According to PET-OMAD-S (machine-learned potential), CaF2 (space group Fm-3m) (at 8 GPa) has a shear modulus (VRH average) of 50.81 GPa, a Young's modulus E in the Hill approximation of 133.2 GPa, a C11 of 206.4 GPa, a C12 of 72.82 GPa, a C44 of 42.26 GPa and a VRH Poisson's ratio of 0.311. In experiments on CaF2 (Fm-3m) at ambient pressure, the shear modulus is 42.7 GPa (polycrystal, 298 K, Hill average computed from single-crystal elastic constants), the Young's modulus is 110 GPa and the C12 is 46.75 GPa. In experiments on CaF2 (cubic, Fm-3m) at ambient pressure, the C44 is 33.7 GPa (single crystal). In experiments on CaF2 (fluorite, Fm-3m) at ambient pressure, the C11 is 165 GPa (single crystal, 298 K) and the Poisson's ratio is 0.29 (isotropic polycrystal average).

At the PBEsol level, antifluorite Li2Te (space group Fm-3m) (at 3 GPa) shows a shear modulus (VRH average) of 20.65 GPa, a Young's modulus E in the Hill approximation of 52.57 GPa, a C11 of 60.06 GPa, a C12 of 27.79 GPa and a C44 of 24.36 GPa.

At the PBEsol level, Ga2YN3 (space group I-4m2) shows a shear modulus (VRH average) of 34.31 GPa, a Young's modulus E in the Hill approximation of 95.77 GPa, a C11 of 270.6 GPa, a C12 of 60.68 GPa and a C13 of 126.9 GPa.

According to PBEsol, KAsS2 (space group R-3m) has a shear modulus (VRH average) of 31.71 GPa, a Young's modulus E in the Hill approximation of 78.51 GPa, a C11 of 98.24 GPa, a C12 of 21.26 GPa and a C13 of 29.96 GPa.

At the PET-OMAD-S (machine-learned potential) level, SnPb3Te4 (space group Pm-3m) shows a shear modulus (VRH average) of 20.96 GPa, a Young's modulus E in the Hill approximation of 54.24 GPa, a maximum zone-centre vibrational frequency of the computational cell of 78.87 cm-1, a mixing energy relative to PbTe and SnTe in the Fm-3m structure of 3.310 meV per atom, a VRH Poisson's ratio of 0.294 and a longitudinal wave velocity of the polycrystalline aggregate of 3.017 km/s.

At the EAM (force field) level, CoCuAl2 (space group Fm-3m) shows a shear modulus (VRH average) of 21.36 GPa, a Young's modulus E in the Hill approximation of 58.88 GPa, a C11 of 82.93 GPa, a C12 of 79.39 GPa, a C44 of 62.93 GPa and a VRH Poisson's ratio of 0.378.

At the PBEsol level, Cs2NiF6 (space group Fm-3m) shows a shear modulus (VRH average) of 7.38 GPa, a Young's modulus E in the Hill approximation of 19.53 GPa, a C11 of 28.27 GPa, a C12 of 13.37 GPa and a C44 of 7.34 GPa.

At the PET-OMat-S (machine-learned potential) level, ordered Li2Se0.25S0.75 (space group Pm-3m) shows a shear modulus (VRH average) of 29.80 GPa, a Young's modulus E in the Hill approximation of 70.86 GPa, a maximum zone-centre vibrational frequency of the computational cell of 489.8 cm-1, a mixing energy relative to Li2S and Li2Se in the Fm-3m structure of 5.291 meV per atom, a VRH Poisson's ratio of 0.189 and a longitudinal wave velocity of the polycrystalline aggregate of 6.250 km/s.

At the PET-OMAD-S (machine-learned potential) level, CaMg3O4 (space group Pm-3m) shows a shear modulus (VRH average) of 107.3 GPa, a Young's modulus E in the Hill approximation of 257.1 GPa, a maximum zone-centre vibrational frequency of the computational cell of 568.9 cm-1, a VRH Poisson's ratio of 0.199, a longitudinal wave velocity of the polycrystalline aggregate of 9.086 km/s and a transverse sound velocity v_t of the polycrystalline aggregate of 5.573 km/s.

According to SevenNet-l3i5 (machine-learned potential), ordered Ta0.75Nb0.25C (space group Cmmm) has a shear modulus (VRH average) of 158.4 GPa, a Young's modulus E in the Hill approximation of 407.3 GPa, a VRH Poisson's ratio of 0.285, a longitudinal wave velocity of the polycrystalline aggregate of 6.481 km/s, a transverse sound velocity v_t of the polycrystalline aggregate of 3.551 km/s and a Θ_D (elastic) of 525.3 K.

According to PBE, hexagonal diamond Si has a shear modulus (VRH average) of 61.59 GPa, a Young's modulus E in the Hill approximation of 150.0 GPa, an energy difference ΔE relative to the diamond-type (A4) structure of 10.82 meV per atom, a VRH Poisson's ratio of 0.218 and a theoretical Vickers hardness (H_v, empirical model) of 9.300 GPa. As measured, Si (Fd-3m) has a shear modulus of 64.1 GPa, a Young's modulus of 163 GPa (single crystal, listed for {111} crack plane) and a Poisson's ratio of 0.223 (isotropic aggregate from single-crystal elastic data). As measured, Si (cubic, Fd-3m) has a Knoop hardness of 1150 kgf/mm² (298 K).

According to PET-OMAD-S (machine-learned potential), B2 RhAl (space group Pm-3m) has a shear modulus (VRH average) of 99.10 GPa, a Young's modulus E in the Hill approximation of 253.3 GPa, a C11 of 299.4 GPa, a C12 of 135.8 GPa, a C44 of 112.7 GPa and a maximum zone-centre vibrational frequency of the computational cell of 328.7 cm-1.

According to PBEsol, GaBAsSb (space group R3m) (+2.4% biaxial strain parallel to (0001)) has a shear modulus (VRH average) of 54.86 GPa, a Young's modulus E in the Hill approximation of 130.3 GPa, a C11 of 143.6 GPa, a C12 of 28.29 GPa and a C13 of 27.01 GPa.

At the PBEsol level, ordered BaTe0.75Se0.25 (space group Pm-3m) shows a shear modulus (VRH average) of 18.79 GPa, a Young's modulus E in the Hill approximation of 47.54 GPa, a maximum zone-centre vibrational frequency of the computational cell of 113.3 cm-1, a mixing energy relative to BaSe and BaTe in the Fm-3m structure of 24.92 meV per atom, a VRH Poisson's ratio of 0.265 and a longitudinal wave velocity of the polycrystalline aggregate of 3.358 km/s.

According to PET-OMAD-S (machine-learned potential), MgGeN2 (space group R3m) has a shear modulus (VRH average) of 65.26 GPa, a Young's modulus E in the Hill approximation of 169.0 GPa, a C11 of 249.1 GPa, a C12 of 98.43 GPa, a C13 of 61.10 GPa and a C33 of 294.5 GPa.

According to PET-OMAD-S (machine-learned potential), Cd2MgS3 (space group P3m1) has a shear modulus (VRH average) of 16.61 GPa, a Young's modulus E in the Hill approximation of 45.51 GPa, a C11 of 86.10 GPa, a C12 of 47.58 GPa, a C13 of 41.70 GPa and a C33 of 90.94 GPa.

At the PET-OMAD-S (machine-learned potential) level, Ga2PSb (space group P3m1) shows a shear modulus (VRH average) of 31.08 GPa, a Young's modulus E in the Hill approximation of 79.66 GPa, a C11 of 103.6 GPa, a C12 of 44.14 GPa, a C13 of 29.40 GPa and a C33 of 134.7 GPa.

At the LDA level, zinc blende BeTe shows a shear modulus (VRH average) of 43.53 GPa, a Young's modulus E in the Hill approximation of 106.7 GPa, a C11 of 107.2 GPa, a C12 of 43.32 GPa, a C44 of 53.56 GPa and a VRH Poisson's ratio of 0.225. Experimentally, BeTe (F-43m) has a C11 of 89 GPa (film, Raman frequencies of folded acoustic phonons).

At the PET-OMat-S (machine-learned potential) level, Ni3Pd (space group P6_3/mmc) shows a shear modulus (VRH average) of 60.01 GPa, a Young's modulus E in the Hill approximation of 162.6 GPa, a C11 of 282.1 GPa, a C12 of 150.8 GPa, a C13 of 126.0 GPa and a C33 of 311.5 GPa.

At the PET-OMAD-S (machine-learned potential) level, ordered Al0.5Ga0.5N (space group R-3m) shows a shear modulus (VRH average) of 159.8 GPa, a Young's modulus E in the Hill approximation of 395.9 GPa, a C11 of 524.3 GPa, a C12 of 134.2 GPa, a C13 of 96.17 GPa and a C33 of 572.3 GPa.

According to PBEsol, β-Li3N (space group P6_3/mmc) (ε_[1-100] = +3%, uniaxial) has a shear modulus (VRH average) of 42.14 GPa, a Young's modulus E in the Hill approximation of 102.8 GPa, a strain energy E_s of 2.060 meV per atom, a longitudinal stress in uniaxial tension (+) or compression (−) of 2.358 GPa and a VRH Poisson's ratio of 0.220.

According to LDA, rock salt NaCl has a shear modulus (VRH average) of 17.98 GPa, a Young's modulus E in the Hill approximation of 45.56 GPa, a C11 of 71.49 GPa, a C12 of 13.16 GPa and a C44 of 12.87 GPa. In the lab, NaCl (Fm-3m) shows a shear modulus of 14.6 GPa, a Young's modulus of 40 GPa (rock salt), a C11 of 46.8 GPa (adiabatic), a C12 of 12.6 GPa (NaCl structure, 298 K, adiabatic) and a C44 of 12.8 GPa (cubic, single crystal, 298 K, adiabatic).

At the PBEsol level, Sc2AlN3 (space group Immm) shows a shear modulus (VRH average) of 159.7 GPa, a Young's modulus E in the Hill approximation of 386.4 GPa, a VRH Poisson's ratio of 0.210, a longitudinal wave velocity of the polycrystalline aggregate of 10.09 km/s and a transverse sound velocity v_t of the polycrystalline aggregate of 6.113 km/s.

According to PBEsol, ordered Sc0.5In0.5N (space group P-4m2) (+1% biaxial strain parallel to (001)) has a shear modulus (VRH average) of 44.27 GPa, a Young's modulus E in the Hill approximation of 119.9 GPa, a C11 of 227.4 GPa, a C12 of 78.09 GPa and a C13 of 120.6 GPa.

At the PBEsol level, ordered Sc0.25Ga0.25Al0.5N (space group P4mm) (ε_[001] = +2%, uniaxial) shows a shear modulus (VRH average) of 163.7 GPa, a Young's modulus E in the Hill approximation of 392.7 GPa, a C11 of 502.8 GPa, a C12 of 46.46 GPa and a C13 of 143.1 GPa.

At the PET-OMAD-S (machine-learned potential) level, Ga3BP4 (space group P-43m) shows a shear modulus (VRH average) of 52.92 GPa, a Young's modulus E in the Hill approximation of 134.2 GPa, a maximum zone-centre vibrational frequency of the computational cell of 580.2 cm-1, a mixing energy relative to BP and GaP in the F-43m structure of 123.0 meV per atom, a VRH Poisson's ratio of 0.268 and a theoretical Vickers hardness (H_v, empirical model) of 7.991 GPa.

According to PBEsol, ordered Ga0.25Al0.75As (space group R3m) has a shear modulus (VRH average) of 40.31 GPa, a Young's modulus E in the Hill approximation of 101.8 GPa, a C11 of 133.1 GPa, a C12 of 44.95 GPa and a C13 of 36.76 GPa.

At the PET-OMAD-S (machine-learned potential) level, AlSb (space group F-43m) shows a shear modulus (VRH average) of 29.40 GPa, a Young's modulus E in the Hill approximation of 73.12 GPa, a C11 of 74.40 GPa, a C12 of 34.00 GPa, a C44 of 37.82 GPa and a VRH Poisson's ratio of 0.243. As measured, it has a shear modulus of 32.5 GPa (isotropic average), a Young's modulus of 79.4 GPa (zincblende, isotropic polycrystal average), a C11 of 89.4 GPa (ZnS type, single crystal, adiabatic), a C12 of 43.4 GPa, a C44 of 41.55 GPa (sphalerite, 300 K, ultrasonic wave propagation) and a Poisson's ratio of 0.268 (isotropic average of measured elastic constants).

According to PBE, rock salt CsBr has a shear modulus (VRH average) of 5.12 GPa, a Young's modulus E in the Hill approximation of 13.18 GPa, a C11 of 23.37 GPa, a C12 of 3.77 GPa, a C44 of 3.21 GPa and a maximum zone-centre vibrational frequency of the computational cell of 68.63 cm-1. When CsBr (Pm-3m) is measured, the Young's modulus is 22.3 GPa (polycrystal, 300 K, Hill average computed from single-crystal elastic constants). When CsBr (cubic, Pm-3m) is measured, the shear modulus is 8.8 GPa (polycrystal, 293 K).

According to PET-OMAD-S (machine-learned potential), zinc blende GaP has a shear modulus (VRH average) of 45.04 GPa, a Young's modulus E in the Hill approximation of 113.4 GPa, a C11 of 119.0 GPa, a C12 of 58.14 GPa, a C44 of 58.57 GPa and a maximum zone-centre vibrational frequency of the computational cell of 355.4 cm-1. As measured, it has a shear modulus of 56.5 GPa, a Young's modulus of 142 GPa, a C11 of 141 GPa, a C12 of 62.03 GPa and a C44 of 70.47 GPa (single crystal, 300 K).

According to PBEsol, TaVN2 (space group P-6m2) has a shear modulus (VRH average) of 255.0 GPa, a Young's modulus E in the Hill approximation of 615.9 GPa, a C11 of 646.7 GPa, a C12 of 200.0 GPa, a C13 of 149.0 GPa and a C33 of 888.5 GPa.

At the PBEsol level, KHgAs (space group P6_3/mmc) shows a shear modulus (VRH average) of 16.88 GPa, a Young's modulus E in the Hill approximation of 42.49 GPa, a C11 of 86.39 GPa, a C12 of 41.29 GPa, a C13 of 9.09 GPa and a C33 of 28.00 GPa.